Calculated properties

GeBi4Te7 (No. 164), -3% biaxial strain in the (0001) plane by LDA -> calculated band gap Eg 0.6 eV; vs observed: unstrained GeBi4Te7 (P-3m1): band gap = 0.22 eV (0 K, intrinsic conductivity against temperature)